When tetragonal Pt₆AgIn (space group P4/mmm, No. 123) is calculated with r²SCAN, the volume is 16.0 Å³/atom.

We ran HSE06 on ZrTi3O8 (space group Pm) and found that its calculated smallest direct gap is 4.759 eV.

We ran LDA on monoclinic ordered Ga₀.₇₅Al₀.₂₅As (space group Cm, No. 8) (-4.5% equibiaxial strain in (010)) and found that its longest distance from Ga to its first shell of neighbours is 2.423 Å and its strain normal to the (010) plane is 3.763 %.

We ran PBE+D3(BJ) on tetragonal KAuF₄ (space group I4/mcm, No. 140) (remark: doubtful) and found that its hole mass (harmonic mean over directions) is 3.303 m_e.

We ran PBEsol on SiO2 (space group C2221) (+1% biaxial strain in the (001) plane) and found that its energy relative to the unstrained cell is 0.618 meV/atom and its mean in-plane stress, positive in tension is 0.686 GPa.

When tetragonal AgSe₃ (space group P4/mmm, No. 123) is calculated with PET-OMAD-S (machine-learned potential), the shear modulus (Hill average) is 10.58 GPa, the Young's modulus (Hill average) is 29.43 GPa, the elastic constant C11 is 152.6 GPa, the elastic constant C12 is 56.41 GPa, the elastic constant C13 is 19.70 GPa and the elastic constant C33 is 33.02 GPa.

We ran revPBE on rock-salt SiC (space group Fm-3m) (+2.4% uniaxial strain along [111]) and found that its density of states within about 0.2 eV of the Fermi level is 0.156 states/eV per atom and its mean Fermi velocity is 5.381 10⁵ m/s.

We ran HSEsol on hexagonal GeSe (space group P6₃mc, No. 186) and found that its calculated smallest direct gap is 1.669 eV. As measured, GeSe (orthorhombic layered, Pnma) has a smallest direct gap of 1.21 eV (300 K, photoreflectance).

We ran MACE-MPA-0 (machine-learned potential) on orthorhombic ordered CdS₀.₈Se₀.₂ (space group Immm, No. 71) and found that its formation energy is -0.50 eV/atom.

We ran PET-OMat-S (machine-learned potential) on tetragonal Mn₃Cu₃ZnAl₅ (space group P4mm, No. 99) (remark: without LO-TO splitting) and found that its highest zone-center phonon frequency is 321 cm-1.

We ran PBEsol on rhombohedral Li₂IrReO₆ (space group R3, No. 146) (+2% equibiaxial strain in (0001)) and found that its energy relative to the unstrained cell is 4.318 meV/atom and its mean in-plane stress, positive in tension is 3.750 GPa.

We ran PBEsol on Cu2CdSnO4 (space group P-3m1) (at 16 GPa) and found that its lattice constant a is 3.188 Å, its lattice constant c is 11.57 Å, its density is 6.884 g/cm³, its mean distance to the nearest neighbour is 1.856 Å, its shortest distance from O to its first shell of neighbours is 1.724 Å and its longest distance from O to its first shell of neighbours is 1.823 Å.

We ran GLLB-SC on orthorhombic ordered Hf₀.₅Zr₀.₅SiO₄ (space group Amm2, No. 38) (under an applied pressure of 3 GPa) and found that its mean electron effective mass is 0.43 m_e.

When C14 ZrMn₂ (in the ferromagnetic phase) is calculated with PBE, the density of states within about 0.4 eV of the Fermi level is 1.282 states/eV per atom, the spin polarisation near the Fermi level is 11.76 % and the largest spin moment on one atom is 0.846 μB.

We ran MACE-MPA-0 (machine-learned potential) on orthorhombic Pt₃Zn₅ (space group Pmm2, No. 25) and found that its formation energy is -0.39 eV/atom.

When SrCuNiAs2 (space group I-4m2) (+3% uniaxial strain along [100]) is calculated with PBE (remark: doubtful: it includes the strain energy of another functional's geometry), the energy relative to the unstrained cell is -1.409 meV/atom.